Calculated properties

Crystal, Space group, System, Functional, Remark, Result, lab value
lithium cobalt(II) phosphate, "I-4, no. 82", "(100) surface plane, 9.5 Å thick layer", WC, -, net magnetic moment 0.43 μB per atom, -
PtNiZn2, "Pmmm, no. 47", "(110) surface plane, 8.6 Å thick layer", DFT (r2SCAN), -, work function 4.92 eV, -
Sc4SSe3Te2, -, "Br-for-Te substitution in a sheet, 1 of 4 replaced", DFT (r2SCAN), doubtful, work function 5.26 eV, -
CsCu2I3, "Cmcm, no. 63", -, hybrid DFT (HSE06), -, theoretical widest gap near the Fermi level 3.193 eV; theoretical gap between filled and empty levels 3.193 eV, -
Heusler Ni2MnSb, "Fm-3m, no. 225", "Li-for-Ni substitution, 25% Li doping", DFT (PBEsol), -, density of states within about 0.4 eV of the Fermi level 0.448 states/eV per atom; spin polarisation near the Fermi level -10.50 %; net spin moment of the cell 8.451 μB; largest spin moment on one atom 3.658 μB, -
2H-zinc(II) sulfide, -, -, DFT (PBEsol), doubtful: it includes the strain energy of another functional's geometry, formation energy -0.82 eV per atom, ZnS (F-43m): formation enthalpy -206.1 kJ/mol
CoTc, "P4/mmm, no. 123", -, DFT (PBE), -, "density of states within about 0.4 eV of the Fermi level 1.270 states/eV per atom; Drude plasma energy (mean over directions) 7.039 eV; Drude plasma energy (in the basal plane) 7.429 eV; Drude plasma energy (along c) 6.186 eV; resistivity times mean free path, ρλ (mean over directions) 4.794 10⁻¹⁶ Ω m²; resistivity times mean free path, ρλ (in the basal plane) 4.417 10⁻¹⁶ Ω m²", -
PdNiInSb, "Pmn2_1, no. 31", "(100) surface plane, 5.5 Å thick layer", DFT (r2SCAN), -, density of states within about 0.2 eV of the Fermi level 0.562 states/eV per atom, -